crystal	space group	system	method	remark	result	experiment
NbTiHfSi6	Imm2	-	PET-OMat-S (machine-learned potential)	-	bulk modulus 137 GPa	-
Sr2CaRuO6	P21/c	Bi substituting for Ru, 1 in 4	HSE06	doubtful: it includes the strain energy of another functional's geometry	ΔE_sub 1.5 eV	-
Sr2TeI2	P-3m1	Cl-for-Te substitution (ClTe), 1 in every 7 substituted	LDA	doubtful: it includes the strain energy of another functional's geometry	ΔE_sub -0.1 eV	-
Sn2Rh	I4/mcm	Sc-for-Sn substitution (ScSn), 1 in every 16 substituted	LDA	-	DOS within ~0.4 eV of EF 0.409 states/eV per atom	-
InGaSe3	Cc	-	PBEsol	-	average electron effective mass 0.11 m₀	-
Al8Cu	I4/mmm	-	HISS	-	DOS within ~0.2 eV of EF 0.267 states/eV per atom	-
WNbS3Se	P21/m	ultrathin sheet, 1-layer	rVV10	-	heat of formation -0.8 eV atom⁻¹	-
SnLiBr3	Cmc21	ultrathin sheet, 1-layer	LDA	-	average electron effective mass 0.43 m₀	-
orthorhombic InLaO3	-	Re-for-In substitution (ReIn), 12.5% Re doping	WC	-	total spin moment per cell 2.008 Bohr magnetons; maximum atom-resolved spin moment 1.443 Bohr magnetons	-
GaAgBaGe2	I-4m2	(100) facet, 9.2 Å slab	PET-MAD-S 1.6 (machine-learned potential)	-	E_surf 0.7 J/m²	-
Fe2Co3Ge	P-3m1	(10-10) surface, 3.4 Å film	HSE06	-	DOS within ~0.2 eV of EF 0.248 states/eV per atom; spin polarisation in the vicinity of the Fermi level 14.60 %	-
Co2HfSc	P4/mmm	(110) facet, 8.8 Å slab	MS1	doubtful: it includes the strain energy of another functional's geometry	E_surf 2.1 J/m²	-
CoCu2Al4	R-3m	(11-20) surface, 4.1 Å film	r2SCAN+rVV10	-	total magnetic moment per atom 0.3 μ_B/atom	-
VTe4	P4/nbm	-	TM	-	total magnetic moment per atom 0.2 μ_B/atom	-
Ba2CaWO6	Fm-3m	-	r2SCAN	-	mean atomic volume 15 Å³ per atom	Ba2CaWO6 (I4/m): volume 14.76 Å³/atom (diffraction)
Nb2Ta3V2C7	R3m	O-for-C substitution (O_C) (site 3 of 7), 14.3% O doping	rev-vdW-DF2	-	DOS within ~0.4 eV of EF 0.478 states/eV per atom	-
WP2	C2/m	vanadium-for-W substitution, 1 in every 12 substituted	HISS	-	DOS within ~0.4 eV of EF 0.249 states/eV per atom	-
GaV2Ta2Ge	C2/m	-	r2SCAN+SOC	-	DOS within ~0.4 eV of EF 0.642 states/eV per atom; mixing energy relative to TaVGa and TaVGe in the Imma structure -19.3 meV/atom	-
Ir8Te3S9	P1	-	r2SCAN-L	-	hole effective mass (harmonic mean over directions) 0.581 m₀	-
Ag3Au2Mg2	C2/m	-	PBEsol	-	calculated Eg 0.0 eV	-
AgMg7Si4	Cm	dopant pair: middle	HSEsol	-	DOS within ~0.4 eV of EF 0.236 states/eV per atom	-
In4GaAl2As7	Cm	neutral As vacancy (site 4 of 7), 42-atom cell	vdW-DF2	doubtful	calculated width of the largest electronic gap close to EF 0.627 eV	-
Al8Au4PtAg3	P1	-	AM05	doubtful: it includes the strain energy of another functional's geometry	mixing energy relative to AgAuAl2 and PtAuAl2 in the P-1 structure 3.539 meV/atom	-
InZnLa2	P4/mmm	neutral In vacancy (VIn), 32-atom simulation cell, with respect to the elemental phases	r2SCAN+D3(BJ)	-	ΔEf 1.8 eV	-
Pt2MgSi2	C2/m	(100) facet, 9.9 Å slab	r2SCAN+SOC	-	DOS within ~0.2 eV of EF 0.264 states/eV per atom	-
Mg3Y4Sn	R-3m	Ag substituting for Mg (next to 3 Mg, 3 Sn and 8 Y), 1 in 12	r2SCAN	-	ΔE_sub -0.3 eV	-
β-MnNi	-	W-for-Mn substitution (WMn), 1 in every 16 substituted	r2SCAN	-	ΔE_sub 2.1 eV	-
Zr5Ge3	Fmmm	Sb-for-Ge substitution (SbGe) (9-fold site), 1 in every 12 substituted	PBEsol	-	DOS within ~0.4 eV of EF 0.872 states/eV per atom	-
AcFBrI	R3m	ultrathin sheet, layer count 2	r2SCAN+D3(BJ)+SOC	-	hole effective mass (harmonic mean over directions) 0.668 m₀	-
RuPt3	P4/mmm	-	r2SCAN	-	mean atomic volume 15 Å³ per atom	-
Cu3CaO4	Cmmm	Ba-for-Ca substitution (BaCa), 1 in every 4 substituted	HSE06	doubtful	calculated width of the largest electronic gap close to EF 2.524 eV; calculated E_gap (HOMO-LUMO) 2.524 eV; total spin moment per cell 4 Bohr magnetons; maximum atom-resolved spin moment 0.652 Bohr magnetons	-
KP2BiS6	P21	-	HISS	-	calculated width of the largest electronic gap close to EF 3.520 eV; calculated E_gap (HOMO-LUMO) 3.520 eV	optical gap 2.3 eV (give or take 0.1, at room temperature, by diffuse reflectance, on a powder)